First-principles data

tetragonal Pt4Zn3Al intermetallic [I4/mmm, No. 139] was studied in optPBE-vdW, where its V/N equals 14.8 Å3/atom. Within HISS, monoclinic zinc molybdate [C2/c, No. 15] is found to have a V/N of 11.4 Å3/atom. As measured, ZnMoO4 (P-1) has a volume of 14.27 Å³/atom (diffraction). Within DFT-LDA, Sn5Ge4C3 [Cm] is found to have a V/N of 19.6 Å3/atom. Within BLYP, tetragonal IrRh2Ga3 intermetallic [P4/mmm, No. 123] is found to have a V/N of 15.1 Å3/atom. Within r2SCAN meta-GGA, rhombohedral lanthanum fluoride selenide [R-3m, No. 166] is found to have a V/N of 25.2 Å3/atom. cubic copper thiophosphate [P-43m, No. 215] was studied in DFT-LDA, where its V/N equals 16.4 Å3/atom. Experiment gives Cu3PS4 (Pmn21) a volume of 17.52 Å³/atom (diffraction). Within r2SCAN meta-GGA, RhCoAl2 [Fm-3m] is found to have a V/N of 12.3 Å3/atom. WNb2C3 [Amm2] was studied in DFT (PBEsol), where its V/N equals 11.0 Å3/atom. trigonal LaCu2InO4 (lanthanum copper indium oxide) [P-3m1, No. 164] (+1.5% biaxial strain parallel to (0001)) was studied in r2SCAN meta-GGA, where its V/N equals 16.3 Å3/atom. Within PET-OMat-S (machine-learned potential), rhombohedral Sn3C (tin carbide) [R-3m, No. 166] is found to have a V/N of 21.8 Å3/atom. tetragonal V2Al intermetallic [I4/mmm, No. 139] was studied in MACE-MPA-0 (machine-learned potential), where its V/N equals 14.1 Å3/atom. alpha-lithium oxide was studied in r2SCAN+D3(BJ)-ATM, where its V/N equals 7.8 Å3/atom. Measurements on Li2O (Fm-3m) find a volume of 8.22 Å³/atom (diffraction). rhombohedral Nb4N3 (niobium nitride) [R-3m, No. 166] was studied in DFT (PBEsol), where its V/N equals 11.8 Å3/atom. Within DFT (PBEsol), orthorhombic Si2CN4 [Aea2, No. 41] (under uniaxial strain of -2.4% in the [100] direction) is found to have a V/N of 13.1 Å3/atom. cubic LiCo2Ge (lithium cobalt germanide) [Fm-3m, No. 225] was studied in PET-OMAD-S (machine-learned potential), where its V/N equals 10.5 Å3/atom. Measurements on it find a volume of 11.41 Å³/atom (diffraction). monoclinic HfZrTiS6 (hafnium zirconium titanium sulfide) [Cm, No. 8] was studied in PET-OMAD-S+D3(BJ) (machine-learned potential), where its V/N equals 19.2 Å3/atom.